Simulation summary

AsVS2Se2 [P3m1]
functional: PBE+D3(BJ)
volume per atom: 19.3 Å³/atom

trigonal Te [P3121], +2% biaxial strain in the (0001) plane
functional: PBE+D4
volume per atom: 32.8 Å³/atom
measured: unstrained Te (P3121): volume = 33.99 Å³/atom (diffraction)

InAuO [P4/mmm]
functional: GGA-PBE
volume per atom: 18.3 Å³/atom

MoReS4 [P-6m2]
functional: rev-vdW-DF2
volume per atom: 17.7 Å³/atom

MgZrRuSn [F-43m]
functional: SevenNet-l3i5 (machine-learned potential)
volume per atom: 19.2 Å³/atom

ZrSiO4 [F-43m]
functional: r2SCAN meta-GGA
volume per atom: 23.3 Å³/atom
measured: ZrSiO4 (I41/amd): volume = 10.94 Å³/atom (diffraction)

SbNbAs2Cl2 [P-6m2]
functional: PBE+D3(BJ)
volume per atom: 20.8 Å³/atom

SrAl4 [I4/mmm]
functional: revPBE+D3(BJ)
volume per atom: 21.0 Å³/atom

spinel CdIn2O4 [Fd-3m]
functional: PET-MAD-S 1.6 (machine-learned potential)
volume per atom: 13.9 Å³/atom
measured: volume = 13.75 Å³/atom (diffraction)

Ta2W3MoN6 [P3m1]
functional: GGA-PBE
volume per atom: 12.3 Å³/atom

ordered InSb0.5As0.5 [P-4m2]
functional: GGA-PBEsol
volume per atom: 31.1 Å³/atom

Hg4GeS6 [Cc], +1.5% isotropic strain within the (001) plane
functional: rSCAN
volume per atom: 24.8 Å³/atom

Hf2Mo2S3Te5 [Pm]
functional: PBE+D3(BJ)
volume per atom: 23.7 Å³/atom

zinc-blende GaN [F-43m]
functional: GFN1-xTB (tight binding)
volume per atom: 12.9 Å³/atom
measured: GaN (P63mc): volume = 11.52 Å³/atom (diffraction)

AlYO3 [P3m1], +1% isotropic strain within the (0001) plane
functional: PET-OMat-S (machine-learned potential)
volume per atom: 12.7 Å³/atom
measured: unstrained AlYO3 (P63/mmc): volume = 12.34 Å³/atom (diffraction)

ordered SrZr0.5Hf0.5O3 [Amm2], P = 2 GPa
functional: CHGNet 0.3.0 (machine-learned potential)
remark: doubtful
volume per atom: 14.3 Å³/atom